formula, symmetry, method, V/N [Å³/atom], measured
RbSbS2, "P-1, no. 2", r2SCAN meta-GGA, 30.5, RbSbS2 (P1): volume 29.52 Å³/atom (diffraction)
Ba3GeS4, Cm, r2SCAN meta-GGA, 31.2, -